Calculated properties

Compound & Space group & System & Functional & Cell volume per atom [Å^3/atom] & measured \\
\hline
scheelite LaNbO4 & - & ε_biax = +1.5% in the (001) plane & r2SCAN & 14.4 & unstrained LaNbO4 (C2/c): volume 13.95 Å³/atom (diffraction) \\
SiSn & R3m, #160 & - & LDA & 26.5 & - \\
Cs2N2SeZn3 & P6/mmm, #191 & external pressure of 1.5 GPa & LDA & 26.1 & - \\
Ge2HfO8Zr & I-4, #82 & ε_biax = +1% in the (100) plane & PBE & 10.8 & - \\
CSi & R3m, #160 & - & rev-vdW-DF2 & 15.1 & CSi (P3m1): volume 10.34 Å³/atom (diffraction) \\
KNa2Ni2F7 & I4/mmm & - & PBE+U & 13.4 & - \\
alpha-quartz SiO2 & P3221 & - & rigid-ion Morse (force field) & 12.7 & volume 12.57 Å³/atom (diffraction) \\
Sb & Pm-3m & - & LDA & 27.9 & volume 31.55 Å³/atom (diffraction) \\
yttrium gallium oxide Y3GaO6 & R3, #146 & - & SevenNet-0 (machine-learned potential) & 13.6 & - \\
L12 In3Y & - & - & PBE & 25.2 & volume 24.33 Å³/atom (diffraction) \\
hafnium titanium selenide HfTiSe4 & P-4m2, #115 & - & PBEsol & 21.8 & - \\
cubic perovskite O3SnSr & - & - & LDA & 12.9 & O3SnSr (Pnma): volume 13.07 Å³/atom (diffraction) \\